| formula | symmetry | system | method | remark | result | experiment |
|---|---|---|---|---|---|---|
| Ta2InC | R3m | - | PET-OMAD-S (machine-learned potential) | - | elastic constant C44 95.19 GPa; Poisson's ratio (Hill average) 0.277; longitudinal speed of sound in a polycrystal 4.701 km/s; transverse speed of sound in a polycrystal 2.611 km/s; elastic Debye temperature 349.2 K | - |
| MnP-type PdSi | - | -1.2% uniaxial strain parallel to [001] | r2SCAN | - | lattice constant a 5.573 Å; lattice constant b 3.487 Å; lattice constant c 6.065 Å; density 7.581 g/cm³; mean distance to the nearest neighbour 2.433 Å; shortest distance from Pd to its first shell of neighbours 2.433 Å | PdSi (Pnma): a = 5.617, b = 3.391, c = 6.153 Å (diffraction, on the paper's own axes); unstrained PdSi (MnP type, Pnma): density 7.693 g/cm³ (X-ray density) |
| Ru2Co3Ag | P4/mmm | - | LDA | - | net moment 0.0 μB per atom | - |
| CuSc4AlTe8 | P-42m | on the lattice of CuIn4AlTe8 | r2SCAN | without LO-TO splitting | top optical phonon 308 cm⁻¹ | - |